Simulation summary

## tetragonal Na$_2$AlH$_5$ (space group P4/mmm), biaxial ε$_∥$ = +3.6%, (110) plane
HSE06 results
lattice parameter a: 5.360 Å
lattice parameter c: 3.517 Å
crystallographic density D$_x$: 1.285 g/cm3
average nearest-neighbor distance: 1.936 Å
minimum first-shell distance around H: 1.718 Å
distance from hydrogen to the furthest atom in its first coordination sphere: 1.758 Å

## hexagonal In$_2$SeS (space group P$\bar{6}$m2)
r2SCAN+D3(BJ) results
lattice parameter a: 3.946 Å
lattice parameter c: 16.64 Å
crystallographic density D$_x$: 5.042 g/cm3
average nearest-neighbor distance: 2.583 Å
minimum first-shell distance around In: 2.540 Å
distance from indium to the furthest atom in its first coordination sphere: 2.794 Å

## monoclinic Na$_4$Y$_2$ScInS$_8$ (space group C2/m), biaxial ε$_∥$ = +1%, (100) plane
r2SCAN results
lattice parameter a: 13.41 Å
b: 7.855 Å
lattice parameter c: 8.057 Å
crystallographic density D$_x$: 3.252 g/cm3
average nearest-neighbor distance: 2.710 Å
minimum first-shell distance around Y: 2.727 Å

## antiperovskite Sc3InN (space group Pm-3m)
r2SCAN results
lattice parameter a: 4.455 Å
crystallographic density D$_x$: 4.954 g/cm3
average nearest-neighbor distance: 2.412 Å
measured: a = 4.448 Å (diffraction)

## Cs2NaLi2Br5 (space group P1), -3% uniaxial strain along [100]
PBEsol results
lattice parameter a: 4.327 Å
b: 8.156 Å
lattice parameter c: 10.11 Å
crystallographic density D$_x$: 3.621 g/cm3
average nearest-neighbor distance: 2.817 Å
minimum first-shell distance around Cs: 3.495 Å

## tetragonal La$_2$RhPt$_3$Sn$_4$ (space group P$\bar{4}$m2), under an applied pressure of 4 GPa
r2SCAN results
lattice parameter a: 4.511 Å
lattice parameter c: 10.72 Å
crystallographic density D$_x$: 10.97 g/cm3
average nearest-neighbor distance: 2.783 Å
minimum first-shell distance around Rh: 2.631 Å
distance from rhodium to the furthest atom in its first coordination sphere: 2.631 Å

## tetragonal Co$_2$Al$_3$ (space group I4/mmm), under an applied pressure of 3 GPa
PBEsol results
lattice parameter a: 2.915 Å
lattice parameter c: 13.99 Å
crystallographic density D$_x$: 5.554 g/cm3
average nearest-neighbor distance: 2.421 Å
minimum first-shell distance around Al: 2.400 Å
distance from aluminum to the furthest atom in its first coordination sphere: 2.929 Å

## orthorhombic MnFe$_{14}$Si (space group Cmmm), +2.25% [100] uniaxial strain
PBEsol results
lattice parameter a: 5.685 Å
b: 7.795 Å
lattice parameter c: 7.815 Å
crystallographic density D$_x$: 8.293 g/cm3
average nearest-neighbor distance: 2.406 Å
minimum first-shell distance around Si: 2.412 Å